- MgOS [R3]: HSE06@PBE calculated bandgap energy 3.34 eV
- AgCo [Cmmm]: LAK calculated bandgap energy 0.00 eV
- Cl2Pb, free-standing 2D crystal, on the lattice of PbBr2: DFT-PBEsol calculated bandgap energy 2.89 eV
- ordered Ge0.2Si0.8 [R3m], -0.75% biaxial strain in the (0001) plane: DFT-r2SCAN calculated bandgap energy 0.66 eV [lab value: Ge0.2Si0.8 (alloy, amorphous): optical gap = 1.62 eV (film, hydrogenated (a-Si1-xGex:H), glow discharge)]
- matlockite-type BaBrF, -1.2% uniaxial strain along [110]: DFT-HSE06 calculated bandgap energy 5.99 eV [lab value: unstrained BaBrF (P4/nmm): band gap = 8.3 eV (excitation spectrum threshold)]
- Bi3SbTe6 [Cm], -2% biaxial strain in the (100) plane: revPBE+D3(BJ) calculated bandgap energy 0.26 eV
- INi2P [Cm]: PBE+SOC calculated bandgap energy 0.00 eV
- S6Sn2Zr [C2/m]: GLLB-SC calculated bandgap energy 1.68 eV
- ordered Ge0.125Sn0.875 [P-43m], -0.8% uniaxial strain along [110]: optB88-vdW calculated bandgap energy 0.00 eV
- W3MoO12 [I4mm]: HSE06@PBE calculated bandgap energy 1.99 eV
- CuH2NaTe2 [Pccm]: DFT-r2SCAN calculated bandgap energy 1.53 eV
- ordered Sn0.25Si0.75 [P-4m2]: PBE0@PBE calculated bandgap energy 1.26 eV
- C2PbSi [P3m1], -1.5% biaxial strain in the (10-10) plane: GW (G0W0 from PBE) calculated bandgap energy 1.21 eV
- 2H-WS2 [P63/mmc]: HSE06@PBE calculated bandgap energy 1.47 eV [lab value: band gap = 1.38 eV]
- ordered Sn0.5Ge2.5C [P3m1]: DFT-r2SCAN calculated bandgap energy 0.00 eV
- Si2VZr [Cmmm]: DFT-PBE calculated bandgap energy 0.00 eV
- LiNbO3 [R3m]: DFT-HSE06 calculated bandgap energy 4.20 eV [lab value: LiNbO3 (trigonal, R3c): band gap = 4.0 eV]
- antifluorite Na2O, -2.4% uniaxial strain along [111]: GW (G0W0 from PBE) calculated bandgap energy 3.49 eV
- LuScAl2O6 [R3]: DFT-HSE06 calculated bandgap energy 6.77 eV
- ordered Sn0.5Si0.5O2 [Cmmm], +0.8% biaxial strain in the (100) plane: GW (G0W0 from PBE) calculated bandgap energy 3.50 eV
- O8ScTa2Y [P2]: HSE03 calculated bandgap energy 5.51 eV
- willemite-II N4Si3, -1% biaxial strain in the (001) plane: DFT-PBE calculated bandgap energy 4.08 eV [lab value: unstrained N4Si3 (amorphous): band gap = 5.0 eV (stoichiometric)]
- CPbSnTi [P3m1], at 8 GPa: DFT-r2SCAN calculated bandgap energy 0.00 eV
- β-Ge2Mo [I4/mmm], +0.5% biaxial strain in the (001) plane: DFT-PBE calculated bandgap energy 0.00 eV [lab value: unstrained Ge2Mo (phase not stated): band gap = 0 eV (metallic, no gap)]